First-principles data

Q: What does TM give for Zr8FeNiCo2 (P422)?
A: The calculated E_gap is 0.0 eV.

Q: What does HSE06 give for ordered Mg0.2Zn0.8O (R-3m)?
A: The calculated lowest direct bandgap is 3.245 eV.
In experiments on Mg0.2Zn0.8O (alloy, Fm-3m), the smallest direct gap is 4.73 eV (film, abstract says band gap).

Q: What does PBEsol+DMFT give for PRhF6 (R-3)?
A: The long-time d-shell moment in the paramagnet (maximum over sites) is 1.963 μB and the largest instantaneous d-shell magnetic moment is 1.975 μB.

Q: What does PBEsol give for wurtzite MgTe (P6_3mc) (at 2 GPa)?
A: The atomic volume is 32 Å³ per atom.
In the lab, MgTe (P63mc) at ambient pressure shows a volume of 33.00 Å³/atom (diffraction).

Task: estimate the HSE06 result for ZnHg2TeSSe (P2_1).
Answer: calculated E_gap 0.9 eV

Task: estimate the PBEsol result for Pt2NiSi6 (P-3m1).
Answer: bulk modulus B_0 162 GPa

Q: What does PBEsol give for WC-type ZrS?
A: The atomic volume is 17 Å³ per atom.
Measurements on ZrS (P4/nmm) find a volume of 19.88 Å³/atom (diffraction).

Task: estimate the PBEsol on HSE06 bands + SOC result for Cd2STe (P-4m2) (+2.4% uniaxial strain along [100]).
Answer: isotropic average of the electron mobility at T = 300 K 641.8 cm²/Vs, electron mobility parallel to the applied stress at 300 K 636.3 cm²/Vs, average μ_e perpendicular to the stress direction at T = 300 K 644.5 cm²/Vs, μ_p at 300 K (isotropic average) 83.15 cm²/Vs, 300 K mobility of holes in the loading direction 63.31 cm²/Vs and 300 K mobility of holes averaged over directions perpendicular to the stress 93.06 cm²/Vs

Q: What does SOGGA give for AlB2N3 (I-4m2) (+1% biaxial strain in the (001) plane)?
A: The energy relative to the unstrained structure is 2.577 meV per atom and the mean in-plane stress (negative in compression) is 5.906 GPa.

Q: What does HSE06 give for ordered Ge0.125Si0.875C (F-43m)?
A: The calculated E_gap is 2.3 eV.

Q: What does LDA give for Al2B2P3As (P3m1)?
A: The N(E) within ~0.2 eV of E_F is 0.077 states/eV per atom.

Q: What does PBEsol give for MgRuAs (P-62m)?
A: The frequency of the lowest Γ-point optical mode (negative values denote imaginary frequencies) is 132.9 cm-1.